First-principles data

Calculations on the B2 ruthenium aluminide(110) surface (Pm-3m) (t_film = 4.2 Å) with DFT (PBEsol) yield an electronic DOS in a window of about ±0.2 eV centered on the Fermi energy of 1.575 states/eV per atom.

Calculations on CsCl-type rhodium aluminide with MACE-MPA-0 (machine-learned potential) yield a heat of formation of -1.11 eV per atom. Experiment gives it a formation enthalpy of -212.7 kJ/mol, or -1.102 eV/atom (powder, direct synthesis calorimetry).

Calculations on a neutral Ag vacancy in rock-salt AgBr (Fm-3m) (32-atom cell, Ag-rich) with DFT (PBEsol) yield a ΔE_f of 0.06 eV.

With rev-vdW-DF2, we obtain for a film, in (110) orientation, of actinium (Ac) (ca. 10 Å thick) a workfunction of 2.99 eV.

With DFT (PBEsol), we obtain for CsK3F4 (Pm-3m) a VRH shear modulus G of 14.71 GPa, a Young's modulus (Voigt–Reuss–Hill average) of 37.88 GPa, an ω_max(Γ) of the simulation cell of 237.5 cm^-1, a formation energy referenced to the Fm-3m phases of CsF and KF of 46.11 meV atom⁻¹, a ν_VRH of 0.287 and a longitudinal sound velocity v_l (polycrystalline) of 3.928 km/s.

With DFT-LDA, we obtain for a neutral N vacancy defect (Vac_N) (site 1 of 2) in Hf5CN4 (R-3m) (30 atoms/cell) (remark: doubtful) an electronic DOS in a window of about ±0.4 eV centered on the Fermi energy of 0.277 states/eV per atom.

With PET-OMat-S (machine-learned potential), we obtain for the B2 nickel monoaluminide(110) surface (t_film = 10.1 Å) an E_surf of 1.57 J m⁻².

With DFT (PBE), we obtain for B31 manganese phosphide an electronic DOS in a window of about ±0.2 eV centered on the Fermi energy of 0.519 states/eV per atom, an electron spin polarization in an energy window around E_F of -49.69 % and a highest spin moment of any atom of 1.434 μB. In the lab, MnP (Pnma) shows an ordered moment of 1.3 μB (for Mn).

Calculations on the beta-lithium antimonide(110) surface (t_film = 4.6 Å) with TPSS yield an E_vac − E_VBM of 3.47 eV. As measured, Li3Sb (α, Na3As type, P63/mmc) has an ionisation energy of 3.9 eV (photoemissive threshold).

With DFT (PBEsol), we obtain for Ni3Sn (Pmmn) a heat of formation of -0.22 eV per atom. When Ni3Sn (P63/mmc) is measured, the formation enthalpy is -93.8 kJ/mol.

Calculations on a neutral Y vacancy defect (Vac_Y) in Cs2AgYF6 (Fm-3m) (40-atom supercell, referenced to the pure elements) with DFT-LDA yield a ΔE_f of 11.92 eV.

Calculations on the MnP-type nickel monosilicide(100) surface (t_film = 10.2 Å) with DFT (PBE) (remark: doubtful: it includes the strain energy of another functional's geometry) yield an E_surf of 2.20 J m⁻².